Relaxed structures from a DFT study of interstitial Pt in C (Fd-3m)

They can include metastable forms and reference structures, such as a clean host or a free molecule. Learned potentials proposed many of the starting structures, and made any amorphous part.

A periodic cell (C128Pt, net moment 2 μB), relaxed in r2SCAN with forces of up to 0.42 eV/Å left:
129
Lattice="7.1195 -7.1195 0 7.1195 0 7.1195 0 -7.1195 7.1195" pbc="T T T"
C 6.661 -5.722 1.221
C 4.878 -4.014 1.316
C 3.099 -2.242 1.323
C 1.37 -0.457 1.252
C 7.699 -8.579 2.044
C 5.652 -6.488 1.965
C 3.972 -4.888 2.212
C 2.223 -3.143 2.22
Pt 6.489 -7.642 3.139
C 4.87 -5.765 3.076
C 3.102 -4.016 3.104
C 6.689 -4.023 3.089
C 1.338 -2.251 3.096
C 4.879 -2.242 3.104
C 3.093 -0.435 3.094
C 7.813 -6.423 3.368
C 7.539 -10.258 4.006
C 9.306 -8.45 4.008
C 3.996 -6.705 3.994
C 2.215 -4.912 3.993
C 5.795 -4.929 4.001
C 3.992 -3.129 3.994
C 5.556 -8.743 4.273
C 7.513 -6.751 4.572
C 3.113 -5.802 4.876
C 10.198 -5.818 4.866
C 1.326 -4.021 4.879
C 4.894 -4.024 4.877
C 8.426 -4.039 4.867
C 3.099 -2.233 4.879
C 6.663 -2.244 4.874
C 4.878 -0.461 4.874
C 6.631 -9.446 4.979
C 4.822 -7.622 4.972
C 8.459 -7.66 5.087
C 6.594 -5.79 5.086
C 7.55 -12.029 5.761
C 5.762 -10.308 5.824
C 9.332 -10.247 5.771
C 3.942 -8.486 5.818
C 11.11 -8.466 5.769
C 2.216 -6.693 5.76
C 9.349 -6.71 5.836
C 4 -4.912 5.769
C 7.537 -4.891 5.836
C 5.775 -3.13 5.769
C 7.547 -8.542 5.875
C 5.709 -6.701 5.874
C 1.335 -5.792 6.634
C 11.989 -5.797 6.637
C 3.118 -4.01 6.642
C 8.44 -2.251 6.646
C 6.666 -0.456 6.638
C 6.655 -11.147 6.661
C 4.868 -9.378 6.691
C 8.442 -9.383 6.699
C 3.094 -7.587 6.665
C 6.644 -7.606 6.726
C 10.231 -7.578 6.677
C 4.864 -5.806 6.697
C 8.443 -5.801 6.703
C 6.662 -4.01 6.681
C 10.209 -4.031 6.663
C 4.888 -2.236 6.65
C 7.558 -13.796 7.509
C 5.768 -11.996 7.5
C 9.351 -12.009 7.512
C 7.555 -10.239 7.542
C 11.122 -10.241 7.548
C 2.226 -8.474 7.518
C 12.895 -8.461 7.524
C 4.001 -6.688 7.543
C 11.086 -6.688 7.524
C 7.55 -3.147 7.537
C 3.979 -10.256 7.56
C 5.756 -8.485 7.588
C 9.337 -8.473 7.568
C 7.546 -6.698 7.584
C 5.769 -4.908 7.569
C 9.326 -4.912 7.57
C 8.457 -11.076 8.376
C 10.239 -9.347 8.445
C 11.979 -7.545 8.378
C 3.162 -5.788 8.378
C 10.216 -5.799 8.445
C 4.895 -4.011 8.446
C 6.68 -2.259 8.403
C 6.662 -9.366 8.454
C 4.875 -7.583 8.456
C 8.446 -7.584 8.459
C 6.66 -5.801 8.459
C 8.44 -4.024 8.451
C 9.427 -13.767 9.215
C 7.59 -11.922 9.208
C 11.129 -12.022 9.317
C 5.769 -10.255 9.337
C 12.895 -10.254 9.343
C 9.343 -10.229 9.316
C 3.98 -8.469 9.34
C 7.551 -8.473 9.34
C 11.118 -8.461 9.34
C 5.767 -6.693 9.341
C 9.333 -6.691 9.341
C 7.55 -4.912 9.343
C 8.642 -12.708 9.95
C 10.234 -11.13 10.214
C 8.447 -9.359 10.22
C 6.661 -7.583 10.225
C 10.227 -7.584 10.226
C 4.882 -5.799 10.22
C 8.444 -5.801 10.226
C 6.661 -4.023 10.23
C 11.956 -9.421 10.268
C 11.104 -13.809 11.106
C 9.358 -11.998 11.064
C 12.884 -12.036 11.113
C 7.553 -10.253 11.105
C 11.073 -10.29 11.108
C 5.768 -8.472 11.11
C 9.33 -8.476 11.112
C 7.551 -6.692 11.11
C 11.984 -11.166 12.009
C 10.2 -9.379 12.007
C 8.444 -7.582 11.994
C 6.661 -5.801 11.994
C 12.886 -13.809 12.876
C 11.087 -12.045 12.88
C 9.315 -10.269 12.884
C 7.552 -8.473 12.878

A periodic cell (C128Pt, charge -4), relaxed in r2SCAN with forces of up to 0.60 eV/Å left:
129
Lattice="7.1195 -7.1195 0 7.1195 0 7.1195 0 -7.1195 7.1195" pbc="T T T"
C 3.111 -2.23 1.328
C 1.34 -0.446 1.258
C 6.695 -5.832 1.367
C 4.888 -4.03 1.361
C 7.443 -8.501 2.127
C 5.731 -6.72 2.232
C 2.199 -3.107 2.209
C 3.983 -4.894 2.256
C 3.209 -0.385 2.915
C 1.279 -2.183 2.969
C 6.472 -7.689 3.109
C 4.868 -5.802 3.126
C 6.692 -4.054 3.138
C 3.087 -3.983 3.138
C 4.883 -2.235 3.132
C 9.104 -8.082 3.281
C 8.366 -6.839 3.52
C 7.544 -10.23 4.012
C 5.68 -8.554 4.015
C 3.982 -6.699 4.019
C 2.211 -4.889 4.019
C 5.761 -4.917 4.025
C 3.96 -3.089 4.05
C 7.15 -6.893 4.068
C 4.854 -7.609 4.913
C 3.104 -5.794 4.897
C 6.599 -5.844 4.9
C 10.298 -5.757 4.93
C 1.332 -3.998 4.904
C 4.886 -4.016 4.889
C 8.471 -4.044 4.88
C 6.675 -2.253 4.896
C 4.884 -0.463 4.901
C 6.603 -9.428 4.951
C 3.139 -2.263 5.024
Pt 8.604 -7.833 5.072
C 7.561 -12.022 5.79
C 5.744 -10.3 5.804
C 9.353 -10.266 5.83
C 3.98 -8.484 5.802
C 11.137 -8.48 5.834
C 2.219 -6.694 5.78
C 5.751 -6.717 5.814
C 7.579 -4.958 5.765
C 4 -4.907 5.786
C 5.786 -3.142 5.785
C 9.566 -6.493 6.008
C 7.332 -8.721 6.065
C 6.69 -4.046 6.648
C 6.671 -11.171 6.711
C 4.875 -9.375 6.695
C 3.111 -7.59 6.66
C 6.619 -7.634 6.746
C 1.34 -5.785 6.665
C 4.907 -5.813 6.66
C 8.495 -5.779 6.721
C 12.031 -5.807 6.705
C 3.108 -4.025 6.671
C 10.238 -4.018 6.69
C 4.902 -2.231 6.686
C 8.451 -2.249 6.664
C 6.668 -0.468 6.667
C 8.406 -9.43 6.783
C 10.294 -7.546 6.758
C 7.563 -13.808 7.539
C 9.363 -12.016 7.532
C 2.213 -8.472 7.54
C 4.046 -6.678 7.518
C 7.551 -3.147 7.546
C 5.793 -12.051 7.6
C 3.994 -10.258 7.573
C 7.566 -10.314 7.645
C 11.127 -10.247 7.568
C 5.75 -8.479 7.615
C 9.342 -8.476 7.604
C 12.889 -8.478 7.556
C 7.567 -6.7 7.581
C 11.158 -6.695 7.631
C 5.794 -4.923 7.552
C 9.327 -4.879 7.608
C 3.226 -5.727 8.327
C 4.915 -4.02 8.443
C 6.621 -2.259 8.412
C 8.46 -11.172 8.474
C 6.664 -9.384 8.501
C 10.231 -9.362 8.474
C 4.907 -7.59 8.451
C 8.453 -7.587 8.48
C 12.012 -7.581 8.473
C 6.685 -5.804 8.461
C 10.231 -5.79 8.49
C 8.45 -4.005 8.467
C 9.533 -13.662 9.117
C 7.624 -12.053 9.347
C 11.168 -12.017 9.307
C 12.891 -10.259 9.336
C 4.037 -8.463 9.301
C 5.791 -6.687 9.345
C 5.781 -10.268 9.381
C 9.355 -10.249 9.364
C 7.559 -8.481 9.366
C 11.106 -8.487 9.36
C 9.332 -6.688 9.365
C 7.561 -4.906 9.351
C 8.747 -12.803 10.062
C 10.275 -11.105 10.246
C 8.457 -9.374 10.245
C 11.969 -9.402 10.246
C 6.674 -7.583 10.246
C 10.223 -7.586 10.249
C 4.913 -5.794 10.23
C 8.446 -5.795 10.245
C 6.674 -4.013 10.244
C 11.138 -13.792 11.114
C 9.434 -11.972 11.116
C 12.905 -12.03 11.127
C 7.568 -10.269 11.133
C 11.118 -10.262 11.128
C 5.774 -8.473 11.134
C 9.335 -8.478 11.137
C 7.559 -6.688 11.132
C 12.014 -11.153 12.035
C 10.227 -9.376 12.023
C 8.452 -7.583 12.021
C 6.671 -5.798 12.019
C 12.898 -13.814 12.908
C 11.159 -12.012 12.917
C 9.337 -10.266 12.909
C 7.559 -8.477 12.906

A periodic cell (C128Pt, charge -3, net moment 1 μB), relaxed in r2SCAN with forces of up to 0.85 eV/Å left:
129
Lattice="7.1195 -7.1195 0 7.1195 0 7.1195 0 -7.1195 7.1195" pbc="T T T"
C 3.113 -2.233 1.323
C 1.338 -0.435 1.252
C 6.693 -5.832 1.367
C 4.889 -4.028 1.361
C 7.45 -8.495 2.126
C 5.734 -6.718 2.235
C 2.199 -3.109 2.207
C 3.983 -4.893 2.256
C 3.212 -0.385 2.916
C 1.277 -2.188 2.965
C 6.475 -7.687 3.111
C 4.869 -5.799 3.128
C 6.69 -4.055 3.139
C 3.086 -3.981 3.137
C 4.88 -2.236 3.133
C 9.105 -8.085 3.289
C 8.364 -6.841 3.523
C 7.551 -10.228 4.008
C 5.684 -8.554 4.017
C 3.983 -6.697 4.018
C 2.21 -4.889 4.017
C 5.758 -4.915 4.025
C 3.954 -3.083 4.049
C 7.152 -6.895 4.079
C 4.856 -7.608 4.911
C 3.105 -5.793 4.896
C 6.599 -5.841 4.905
C 10.297 -5.76 4.932
C 1.332 -3.997 4.904
C 4.879 -4.01 4.891
C 8.469 -4.046 4.879
C 6.673 -2.252 4.895
C 4.884 -0.466 4.902
C 6.606 -9.428 4.951
C 3.127 -2.251 5.032
Pt 8.612 -7.85 5.061
C 7.56 -12.021 5.787
C 5.745 -10.301 5.803
C 9.348 -10.264 5.836
C 3.982 -8.486 5.796
C 11.137 -8.476 5.839
C 2.219 -6.689 5.779
C 5.751 -6.717 5.815
C 7.578 -4.957 5.766
C 4 -4.907 5.784
C 5.783 -3.139 5.785
C 9.563 -6.495 6.009
C 7.339 -8.722 6.061
C 6.687 -4.045 6.649
C 6.669 -11.17 6.711
C 4.877 -9.376 6.694
C 3.113 -7.585 6.659
C 6.625 -7.632 6.746
C 1.337 -5.786 6.66
C 4.905 -5.813 6.658
C 8.493 -5.779 6.722
C 12.03 -5.806 6.705
C 3.109 -4.023 6.675
C 10.236 -4.02 6.688
C 4.904 -2.232 6.686
C 8.45 -2.25 6.662
C 6.666 -0.465 6.665
C 8.406 -9.438 6.789
C 10.296 -7.544 6.764
C 7.561 -13.804 7.535
C 9.364 -12.014 7.533
C 2.215 -8.471 7.538
C 4.045 -6.68 7.516
C 7.551 -3.145 7.546
C 5.791 -12.05 7.6
C 3.994 -10.256 7.573
C 7.563 -10.314 7.648
C 11.127 -10.248 7.569
C 5.753 -8.48 7.613
C 9.343 -8.477 7.61
C 12.889 -8.476 7.557
C 7.568 -6.702 7.581
C 11.158 -6.693 7.633
C 5.795 -4.922 7.552
C 9.329 -4.879 7.607
C 3.219 -5.732 8.325
C 4.909 -7.589 8.45
C 4.916 -4.019 8.444
C 6.626 -2.256 8.409
C 8.459 -11.168 8.478
C 6.664 -9.385 8.501
C 10.232 -9.364 8.476
C 8.453 -7.587 8.48
C 12.012 -7.582 8.475
C 6.686 -5.805 8.458
C 10.231 -5.789 8.491
C 8.449 -4.005 8.465
C 9.528 -13.674 9.115
C 11.167 -12.013 9.312
C 12.893 -10.259 9.337
C 4.04 -8.464 9.301
C 5.792 -6.69 9.345
C 7.619 -12.054 9.352
C 5.778 -10.269 9.381
C 9.353 -10.255 9.362
C 7.559 -8.481 9.367
C 11.109 -8.485 9.361
C 9.334 -6.688 9.366
C 7.561 -4.905 9.351
C 8.742 -12.804 10.06
C 10.278 -11.112 10.242
C 8.454 -9.373 10.246
C 11.972 -9.402 10.248
C 6.673 -7.584 10.246
C 10.223 -7.586 10.248
C 4.914 -5.795 10.232
C 8.447 -5.793 10.247
C 6.675 -4.015 10.242
C 11.138 -13.799 11.111
C 9.435 -11.98 11.113
C 12.906 -12.029 11.127
C 7.567 -10.27 11.134
C 11.121 -10.263 11.129
C 5.774 -8.473 11.134
C 9.335 -8.479 11.136
C 7.558 -6.688 11.132
C 12.015 -11.154 12.034
C 10.225 -9.376 12.021
C 8.45 -7.583 12.019
C 6.672 -5.799 12.02
C 12.897 -13.813 12.907
C 11.159 -12.013 12.917
C 9.337 -10.266 12.906
C 7.557 -8.477 12.902

A periodic cell (C128Pt, charge -1, net moment 1 μB), relaxed in r2SCAN with forces of up to 0.35 eV/Å left:
129
Lattice="7.1195 -7.1195 0 7.1195 0 7.1195 0 -7.1195 7.1195" pbc="T T T"
C 6.649 -5.75 1.238
C 1.371 -0.458 1.247
C 4.878 -4.02 1.319
C 3.1 -2.242 1.322
C 7.688 -8.569 2.032
C 5.624 -6.543 1.973
C 3.972 -4.895 2.216
C 2.222 -3.14 2.221
C 4.864 -5.786 3.072
C 3.1 -4.018 3.101
C 6.687 -4.033 3.091
C 1.336 -2.244 3.09
C 4.879 -2.245 3.103
C 3.095 -0.434 3.094
Pt 6.581 -7.591 3.187
C 7.944 -6.453 3.417
C 7.532 -10.246 3.999
C 9.309 -8.45 4.015
C 3.986 -6.704 3.993
C 2.209 -4.909 3.992
C 5.797 -4.944 3.998
C 3.993 -3.134 3.994
C 5.528 -8.714 4.226
C 7.568 -6.729 4.612
C 3.105 -5.803 4.873
C 10.203 -5.816 4.868
C 1.318 -4.015 4.876
C 4.895 -4.032 4.873
C 8.428 -4.036 4.867
C 3.101 -2.236 4.877
C 6.661 -2.246 4.874
C 4.877 -0.462 4.874
C 6.615 -9.424 4.957
C 4.812 -7.623 4.956
C 8.479 -7.659 5.121
C 6.609 -5.788 5.087
C 7.545 -12.027 5.759
C 5.759 -10.299 5.813
C 9.329 -10.248 5.77
C 3.94 -8.481 5.813
C 11.11 -8.469 5.769
C 2.211 -6.692 5.76
C 3.997 -4.915 5.766
C 7.536 -4.884 5.838
C 5.773 -3.134 5.768
C 7.545 -8.541 5.874
C 5.712 -6.7 5.862
C 9.365 -6.715 5.853
C 1.327 -5.793 6.635
C 11.987 -5.802 6.64
C 3.114 -4.012 6.64
C 4.886 -2.238 6.65
C 8.439 -2.249 6.645
C 6.66 -0.459 6.64
C 6.649 -11.147 6.66
C 4.866 -9.376 6.686
C 8.435 -9.388 6.699
C 3.093 -7.587 6.662
C 6.643 -7.605 6.721
C 10.236 -7.58 6.682
C 4.866 -5.808 6.69
C 8.447 -5.799 6.708
C 6.663 -4.007 6.682
C 10.209 -4.03 6.663
C 7.553 -13.8 7.513
C 5.767 -12.007 7.508
C 9.348 -12.012 7.51
C 7.551 -10.245 7.543
C 11.118 -10.242 7.546
C 2.227 -8.47 7.515
C 12.888 -8.464 7.528
C 4.004 -6.687 7.537
C 11.081 -6.697 7.524
C 7.546 -3.144 7.537
C 3.98 -10.257 7.559
C 5.755 -8.485 7.585
C 9.333 -8.476 7.567
C 7.544 -6.697 7.582
C 5.768 -4.906 7.566
C 9.326 -4.911 7.572
C 8.447 -11.085 8.379
C 10.23 -9.349 8.445
C 11.965 -7.551 8.38
C 3.168 -5.787 8.372
C 10.213 -5.802 8.446
C 4.896 -4.007 8.444
C 6.681 -2.252 8.403
C 6.658 -9.369 8.453
C 4.875 -7.583 8.453
C 8.441 -7.585 8.457
C 6.659 -5.799 8.457
C 8.439 -4.021 8.451
C 9.432 -13.757 9.21
C 7.585 -11.939 9.219
C 11.131 -12.018 9.314
C 5.769 -10.261 9.338
C 9.337 -10.233 9.314
C 12.891 -10.241 9.342
C 3.981 -8.469 9.339
C 7.547 -8.476 9.339
C 11.109 -8.468 9.335
C 5.766 -6.691 9.338
C 9.328 -6.693 9.341
C 7.546 -4.908 9.342
C 8.665 -12.684 9.954
C 10.238 -11.123 10.215
C 8.442 -9.362 10.219
C 6.658 -7.583 10.223
C 10.221 -7.586 10.223
C 4.882 -5.798 10.219
C 8.44 -5.8 10.225
C 6.656 -4.015 10.226
C 11.943 -9.412 10.27
C 11.105 -13.807 11.105
C 9.372 -11.982 11.062
C 12.883 -12.032 11.11
C 7.55 -10.257 11.105
C 11.071 -10.287 11.1
C 5.766 -8.474 11.109
C 9.325 -8.476 11.11
C 7.547 -6.692 11.109
C 11.982 -11.161 12.005
C 10.198 -9.378 12.004
C 8.44 -7.583 11.993
C 6.657 -5.8 11.993
C 12.884 -13.81 12.876
C 11.09 -12.044 12.881
C 9.315 -10.266 12.883
C 7.548 -8.474 12.878

A periodic cell (C128Pt, charge -1, net moment 1 μB), relaxed in r2SCAN with forces of up to 0.82 eV/Å left:
129
Lattice="7.1195 -7.1195 0 7.1195 0 7.1195 0 -7.1195 7.1195" pbc="T T T"
C 1.337 -0.422 1.237
C 3.117 -2.235 1.315
C 6.691 -5.832 1.367
C 4.887 -4.029 1.361
C 7.461 -8.484 2.129
C 5.738 -6.715 2.24
C 2.206 -3.112 2.2
C 3.983 -4.894 2.256
C 3.226 -0.371 2.901
C 1.281 -2.197 2.967
C 6.485 -7.688 3.117
C 4.868 -5.798 3.13
C 6.685 -4.053 3.141
C 3.085 -3.982 3.135
C 4.876 -2.234 3.133
C 9.117 -8.061 3.291
C 8.365 -6.838 3.522
C 7.564 -10.223 4.013
C 5.691 -8.554 4.022
C 3.984 -6.695 4.019
C 2.211 -4.892 4.017
C 5.75 -4.909 4.024
C 3.945 -3.076 4.043
C 7.166 -6.884 4.099
C 4.859 -7.606 4.911
C 3.106 -5.792 4.896
C 6.597 -5.827 4.91
C 10.29 -5.77 4.919
C 1.335 -3.999 4.91
C 4.87 -4.002 4.895
C 8.466 -4.045 4.877
C 6.67 -2.25 4.895
C 4.883 -0.468 4.899
C 6.608 -9.427 4.957
Pt 8.614 -7.917 5.02
C 3.108 -2.241 5.05
C 7.558 -12.023 5.789
C 5.746 -10.303 5.809
C 3.985 -8.486 5.792
C 11.136 -8.473 5.842
C 2.219 -6.686 5.777
C 5.753 -6.715 5.817
C 7.574 -4.951 5.763
C 4 -4.906 5.785
C 5.779 -3.133 5.785
C 9.344 -10.273 5.856
C 9.524 -6.53 5.969
C 7.349 -8.719 6.082
C 6.667 -11.171 6.716
C 4.879 -9.376 6.694
C 3.118 -7.579 6.657
C 1.336 -5.787 6.658
C 4.907 -5.811 6.657
C 8.479 -5.786 6.712
C 12.025 -5.807 6.705
C 3.113 -4.025 6.684
C 6.684 -4.04 6.652
C 10.235 -4.024 6.684
C 8.45 -2.251 6.658
C 4.905 -2.233 6.69
C 6.664 -0.462 6.663
C 8.403 -9.456 6.814
C 6.627 -7.627 6.753
C 10.289 -7.551 6.764
C 7.557 -13.801 7.53
C 9.365 -12.013 7.537
C 2.219 -8.469 7.531
C 4.047 -6.68 7.513
C 7.553 -3.14 7.544
C 5.787 -12.052 7.602
C 3.996 -10.258 7.572
C 11.129 -10.249 7.573
C 5.755 -8.481 7.614
C 9.337 -8.483 7.622
C 12.888 -8.473 7.558
C 7.566 -6.707 7.584
C 11.147 -6.689 7.63
C 5.799 -4.918 7.552
C 9.333 -4.888 7.598
C 7.557 -10.32 7.661
C 3.218 -5.733 8.32
C 4.912 -7.585 8.445
C 4.921 -4.014 8.447
C 6.634 -2.25 8.407
C 8.459 -11.167 8.485
C 6.66 -9.387 8.506
C 10.234 -9.366 8.479
C 8.451 -7.588 8.486
C 12.006 -7.584 8.475
C 6.687 -5.803 8.458
C 10.229 -5.789 8.49
C 8.45 -4.009 8.456
C 9.527 -13.677 9.104
C 11.17 -12.007 9.316
C 12.899 -10.254 9.339
C 4.046 -8.463 9.294
C 5.796 -6.691 9.344
C 7.613 -12.055 9.358
C 5.773 -10.27 9.383
C 9.352 -10.258 9.363
C 7.557 -8.482 9.371
C 11.111 -8.484 9.364
C 9.335 -6.688 9.368
C 7.564 -4.903 9.35
C 8.74 -12.801 10.06
C 10.283 -11.116 10.239
C 8.453 -9.372 10.249
C 6.672 -7.583 10.247
C 10.223 -7.586 10.249
C 4.92 -5.791 10.229
C 8.449 -5.792 10.248
C 6.682 -4.01 10.239
C 11.979 -9.401 10.25
C 11.143 -13.805 11.101
C 9.436 -11.985 11.108
C 12.912 -12.025 11.128
C 7.564 -10.268 11.133
C 11.125 -10.262 11.13
C 5.774 -8.473 11.134
C 9.335 -8.479 11.134
C 7.558 -6.688 11.132
C 12.013 -11.157 12.033
C 10.226 -9.375 12.019
C 8.449 -7.582 12.016
C 6.672 -5.798 12.021
C 12.894 -13.812 12.906
C 11.154 -12.021 12.917
C 9.338 -10.268 12.901
C 7.555 -8.476 12.898

A periodic cell (C128Pt, charge -1, net moment 3 μB), relaxed in r2SCAN with forces of up to 0.63 eV/Å left:
129
Lattice="7.1195 -7.1195 0 7.1195 0 7.1195 0 -7.1195 7.1195" pbc="T T T"
C 6.652 -5.731 1.242
C 1.381 -0.469 1.249
C 4.877 -4.015 1.32
C 3.103 -2.244 1.322
C 5.626 -6.471 1.998
C 0.63 -1.497 2.024
C 3.967 -4.884 2.223
C 2.233 -3.151 2.227
Pt 6.528 -7.667 3.128
C 4.86 -5.763 3.079
C 3.102 -4.017 3.103
C 6.685 -4.024 3.093
C 1.352 -2.262 3.087
C 4.879 -2.241 3.105
C 3.096 -0.433 3.093
C 7.9 -6.49 3.354
C 7.54 -10.255 4.002
C 9.308 -8.454 4.007
C 3.989 -6.699 3.999
C 2.211 -4.909 3.995
C 5.788 -4.929 4
C 3.99 -3.129 3.995
C 5.538 -8.723 4.26
C 7.505 -6.752 4.548
C 3.105 -5.801 4.878
C 10.196 -5.817 4.865
C 1.321 -4.019 4.88
C 4.893 -4.022 4.878
C 8.426 -4.038 4.866
C 3.1 -2.232 4.88
C 6.662 -2.242 4.878
C 4.877 -0.459 4.877
C 6.623 -9.435 4.965
C 4.816 -7.622 4.963
C 8.447 -7.662 5.085
C 6.597 -5.79 5.062
C 7.548 -12.029 5.765
C 5.763 -10.302 5.818
C 9.33 -10.246 5.771
C 3.941 -8.478 5.816
C 11.109 -8.466 5.772
C 2.212 -6.69 5.764
C 9.343 -6.713 5.832
C 3.997 -4.91 5.769
C 7.533 -4.894 5.827
C 5.774 -3.13 5.772
C 7.542 -8.543 5.872
C 5.709 -6.699 5.859
C 1.328 -5.793 6.642
C 11.989 -5.799 6.644
C 3.115 -4.008 6.644
C 8.442 -2.251 6.646
C 6.664 -0.456 6.647
C 6.65 -11.146 6.661
C 4.866 -9.376 6.687
C 8.437 -9.383 6.698
C 3.096 -7.588 6.662
C 6.641 -7.603 6.72
C 10.228 -7.576 6.677
C 4.867 -5.806 6.69
C 8.441 -5.801 6.698
C 6.664 -4.013 6.676
C 10.209 -4.03 6.663
C 4.889 -2.233 6.657
C 7.556 -13.801 7.523
C 5.771 -11.999 7.508
C 9.35 -12.009 7.513
C 7.553 -10.24 7.543
C 11.121 -10.239 7.55
C 2.235 -8.468 7.512
C 12.897 -8.461 7.537
C 4.005 -6.686 7.537
C 11.087 -6.692 7.532
C 7.547 -3.151 7.534
C 3.982 -10.256 7.561
C 5.756 -8.483 7.584
C 9.334 -8.472 7.568
C 7.544 -6.697 7.58
C 5.769 -4.907 7.565
C 9.325 -4.914 7.569
C 8.451 -11.078 8.379
C 10.234 -9.345 8.447
C 11.982 -7.543 8.398
C 3.169 -5.785 8.372
C 10.216 -5.798 8.449
C 4.897 -4.009 8.446
C 8.443 -4.025 8.45
C 6.692 -2.262 8.405
C 6.659 -9.365 8.454
C 4.876 -7.582 8.453
C 8.443 -7.582 8.458
C 6.659 -5.8 8.458
C 9.435 -13.757 9.208
C 7.587 -11.925 9.218
C 11.13 -12.019 9.315
C 5.769 -10.254 9.338
C 9.34 -10.229 9.317
C 12.896 -10.249 9.342
C 3.982 -8.468 9.338
C 7.548 -8.472 9.34
C 11.114 -8.462 9.341
C 5.766 -6.691 9.339
C 9.33 -6.691 9.342
C 7.549 -4.91 9.342
C 8.645 -12.695 9.948
C 10.234 -11.127 10.215
C 8.444 -9.358 10.221
C 6.66 -7.581 10.226
C 10.224 -7.581 10.228
C 4.881 -5.798 10.221
C 8.442 -5.8 10.227
C 6.66 -4.021 10.229
C 11.951 -9.415 10.27
C 11.103 -13.808 11.106
C 9.358 -11.993 11.061
C 12.884 -12.034 11.113
C 7.55 -10.252 11.107
C 11.072 -10.288 11.105
C 5.767 -8.471 11.112
C 9.327 -8.474 11.113
C 7.549 -6.691 11.113
C 11.983 -11.164 12.008
C 10.199 -9.377 12.007
C 8.442 -7.582 11.998
C 6.659 -5.801 11.997
C 12.885 -13.809 12.881
C 11.088 -12.045 12.882
C 9.314 -10.268 12.883
C 7.55 -8.472 12.882

A periodic cell (C128Pt, charge +1, net moment 1 μB), relaxed in r2SCAN with forces of up to 0.55 eV/Å left:
129
Lattice="7.1195 -7.1195 0 7.1195 0 7.1195 0 -7.1195 7.1195" pbc="T T T"
C 6.697 -5.813 1.346
C 4.911 -4.038 1.344
C 3.139 -2.258 1.343
C 1.37 -0.478 1.352
C 4.02 -4.926 2.231
C 2.242 -3.143 2.229
C 7.597 -8.487 2.251
C 5.802 -6.688 2.251
C 6.687 -7.597 3.128
C 4.91 -5.817 3.122
C 8.471 -5.825 3.13
C 3.134 -4.032 3.121
C 6.697 -4.041 3.118
C 1.333 -2.256 3.107
C 4.92 -2.24 3.118
C 3.144 -0.487 3.128
C 7.57 -10.267 4.01
C 5.795 -8.488 4.015
C 9.297 -8.495 3.978
C 4.022 -6.708 4.013
C 7.565 -6.708 4.013
C 2.246 -4.924 4.013
C 5.803 -4.945 3.992
C 4.01 -3.134 4.02
C 6.771 -2.267 4.848
C 6.682 -9.379 4.903
C 4.91 -7.598 4.904
C 8.434 -7.592 4.897
C 3.138 -5.817 4.902
C 6.687 -5.823 4.902
C 10.263 -5.822 4.911
C 1.328 -4.056 4.905
C 4.922 -4.058 4.879
C 8.489 -4.046 4.903
C 2.944 -2.323 4.862
C 4.662 -1.058 5.478
C 5.993 -3.279 5.627
C 7.593 -12.035 5.792
C 5.796 -10.268 5.794
C 9.281 -10.326 5.803
C 4.023 -8.488 5.794
C 7.558 -8.491 5.797
C 10.565 -8.49 5.787
C 2.252 -6.707 5.794
C 5.795 -6.709 5.794
C 9.297 -6.673 5.798
C 4.017 -4.938 5.805
C 7.598 -4.946 5.791
C 6.684 -11.16 6.684
C 4.912 -9.378 6.684
C 8.425 -9.396 6.7
C 3.139 -7.599 6.684
C 6.682 -7.597 6.685
C 10.067 -7.558 6.744
C 1.357 -5.823 6.687
C 4.911 -5.822 6.686
C 8.453 -5.802 6.681
C 12.041 -5.812 6.665
C 3.068 -4.107 6.718
C 6.731 -4.061 6.667
C 10.258 -4.038 6.683
Pt 4.83 -2.326 6.75
C 8.491 -2.256 6.681
C 6.77 -0.424 6.692
C 7.623 -13.801 7.579
C 9.325 -12.091 7.584
C 5.798 -12.048 7.575
C 4.024 -10.268 7.573
C 7.555 -10.279 7.584
C 2.253 -8.487 7.575
C 5.796 -8.489 7.574
C 9.283 -8.498 7.63
C 4.021 -6.713 7.576
C 7.57 -6.705 7.573
C 11.131 -6.716 7.557
C 5.791 -4.934 7.575
C 9.362 -4.924 7.568
C 7.6 -3.141 7.566
C 13.112 -8.324 7.703
C 10.939 -10.515 7.824
C 8.453 -11.17 8.475
C 6.684 -9.378 8.466
C 10.186 -9.412 8.534
C 4.916 -7.596 8.459
C 8.448 -7.6 8.48
C 12.042 -7.575 8.482
C 3.13 -5.84 8.478
C 6.694 -5.81 8.453
C 10.254 -5.817 8.456
C 4.877 -4.109 8.535
C 8.48 -4.033 8.458
C 6.731 -2.242 8.486
C 7.592 -8.487 9.341
C 5.812 -6.698 9.333
C 9.365 -6.708 9.349
C 7.585 -4.92 9.345
C 9.366 -13.837 9.365
C 7.577 -12.052 9.358
C 11.145 -12.087 9.393
C 5.798 -10.269 9.354
C 9.324 -10.278 9.397
C 12.911 -10.269 9.36
C 4.026 -8.485 9.35
C 11.137 -8.499 9.364
C 8.476 -9.382 10.248
C 12.03 -9.381 10.248
C 6.75 -7.583 10.187
C 10.258 -7.597 10.242
C 4.915 -5.797 10.223
C 8.492 -5.807 10.232
C 6.694 -4.027 10.235
C 10.249 -11.172 10.265
C 5.911 -8.472 11.033
C 11.171 -13.77 11.077
C 9.366 -12.059 11.142
C 12.932 -12.027 11.123
C 7.623 -10.274 11.106
C 11.14 -10.271 11.139
C 9.371 -8.489 11.132
C 7.617 -6.69 11.116
C 5.158 -7.346 11.778
C 12.035 -11.153 12.021
C 10.259 -9.378 12.024
C 8.495 -7.591 12.016
C 6.752 -5.76 12.009
C 13.033 -13.724 12.896
C 11.146 -12.045 12.91
C 9.373 -10.269 12.912
C 7.616 -8.482 12.907
